DFT results

We ran GGA-PBEsol on orthorhombic As1 K1 S3 in Immm, orthorhombic and found that its V/N is 27 A^3/atom.
We ran GGA-PBEsol on SrCd2As2 in P-3m1 (+1.6% uniaxial strain along [0001]) and found that its V/N is 25 A^3/atom.
We ran HSE06 on rhombohedral Al1 As7 B6 in R3, rhombohedral and found that its V/N is 15 A^3/atom.
When B4P3As in I-42m (-3% uniaxial strain along [001]) is calculated with GFN1-xTB (tight binding), the V/N is 12 A^3/atom.
We ran GGA-PBEsol on La2Ni4ZnGa3 in P-4m2 (+2.4% uniaxial strain along [110]) and found that its V/N is 17 A^3/atom.
When orthorhombic In2 S2 Te1 in Immm, orthorhombic is calculated with r²SCAN, the V/N is 27 A^3/atom.
When monoclinic Au1 Br2 Cl1 Na2 Rb2 in P2/m, monoclinic is calculated with vdW-DF3-opt2, the V/N is 33 A^3/atom.
We ran HSE06 on K4Ta3NbO12 in Im-3m (-1% biaxial strain in the (111) plane) and found that its V/N is 13 A^3/atom.
When tetragonal Fe1 Na1 P1 in P4/nmm, tetragonal (under 1.5 GPa pressure) is calculated with r²SCAN, the V/N is 15 A^3/atom.
As measured, P1 Se1 U1 (P4/nmm) has a volume of 21.30 Å³/atom (diffraction). When tetragonal P1 Se1 U1 in P4/nmm, tetragonal is calculated with PBEsol+U, the V/N is 21 A^3/atom.
We ran GGA-PBEsol on tetragonal ordered BaZn3.5Cd0.5 in P-4m2, tetragonal (uniaxially strained by +1% along [110]) and found that its V/N is 22 A^3/atom.
We ran TM on SrNbS3 in Pm-3m and found that its V/N is 22 A^3/atom.
Experiment gives unstrained AgAlO2 (Pna21) a volume of 12.73 Å³/atom (diffraction). We ran r²SCAN on orthorhombic AgAlO2 (silver aluminium oxide) in Pna21, orthorhombic (uniaxially strained by +0.5% along [010]) and found that its V/N is 13 A^3/atom.
Experimentally, CuGaS2 (I-42d) has a volume of 18.75 Å³/atom (diffraction). We ran LDA on CuAu-ordered CuGaS2 in P-4m2 and found that its V/N is 18 A^3/atom.
When trigonal ordered Cd0.625Hg0.375S in P3m1, trigonal is calculated with PET-OMat-S+D3(BJ) (machine-learned potential), the V/N is 26 A^3/atom.
We ran PET-MAD-S 1.6 (machine-learned potential) on monoclinic S4 Sr1 Tl2 Zn2 in C2/m, monoclinic and found that its V/N is 26 A^3/atom.